| formula | space group | case | experiment | functional | remark | result |
|---|---|---|---|---|---|---|
| LiKS | P63/mmc | Br_S, 1 in every 8 substituted | - | DD-PBE0 | - | calculated max. energy gap near E_F 3.377 eV; calculated energy gap between occupied and unoccupied states 0.000 eV |
| BaY2O4 (barium yttrium oxide) | Cmcm | Ac_Ba, 1 in every 4 substituted | - | HSE06 | - | calculated max. energy gap near E_F 4.048 eV; calculated energy gap between occupied and unoccupied states 0.000 eV |
| Ag2HgI4 (silver mercuric iodide) | P-42m | - | Ag2HgI4 (I-4): band gap = 2.45 eV (nanostructure, diffuse reflectance) | r2SCAN+D3(BJ) | - | calculated max. energy gap near E_F 1.406 eV; calculated energy gap between occupied and unoccupied states 1.406 eV |
| Cu2InAlO4 | P2/m | - | - | PBEsol | - | calculated max. energy gap near E_F 1.084 eV; calculated energy gap between occupied and unoccupied states 1.084 eV |
| GaAl3PAs3 | Amm2 | In substituting for Al (next to 4 As), 1 in 18 | - | PBEsol | doubtful: it relaxed to a cell whose proportions differ from the given one's by over 8% | calculated max. energy gap near E_F 1.056 eV; calculated energy gap between occupied and unoccupied states 1.056 eV |
| Zn2HgCdTe4 | R3m | Ag_Zn (site 2 of 2), 1 in every 8 substituted | - | LDA | - | calculated max. energy gap near E_F 0.209 eV; calculated energy gap between occupied and unoccupied states 0.000 eV |
| scheelite-type yttrium vanadate | - | Fe_V, 1 in every 4 substituted | undoped YVO4 (I41/amd): band gap = 3.5 eV | M06-2X | - | calculated max. energy gap near E_F 4.616 eV; calculated energy gap between occupied and unoccupied states 4.616 eV; total magnetization of the cell 3 μB; max. atomic spin moment m_s 3.263 μB |
| Sn2TiPb3O9 | P3m1 | In_Pb (site 3 of 3), 1 in every 6 substituted | - | HSEsol | doubtful: the moment doesn't fit the electron count, so bands are partly filled on this k-mesh | calculated max. energy gap near E_F 0.606 eV; calculated energy gap between occupied and unoccupied states 0.000 eV; total magnetization of the cell 0.778 μB; max. atomic spin moment m_s 0.381 μB |
| AlGaBAs3 | Pm | In_Ga (site 1 of 2), 1 in every 4 substituted | - | TASK | - | calculated max. energy gap near E_F 1.018 eV; calculated energy gap between occupied and unoccupied states 1.018 eV |
| Cd2Mg2CsAs3 | P-4m2 | K_Cs, 1 in every 4 substituted | - | optB88-vdW | - | calculated max. energy gap near E_F 0.666 eV; calculated energy gap between occupied and unoccupied states 0.666 eV |
| HfAg2Cl6 | - | Pb_Ag in a sheet, 1 in every 8 substituted | - | HISS | doubtful | calculated max. energy gap near E_F 4.485 eV; total magnetization of the cell 1 μB |
| K3CuC4N4 | R3c | neutral N-on-C antisite (3-fold site), 24-atom cell | - | HSE06 | - | calculated max. energy gap near E_F 2.911 eV; calculated energy gap between occupied and unoccupied states 2.170 eV; total magnetization of the cell 1 μB; max. atomic spin moment m_s 0.195 μB |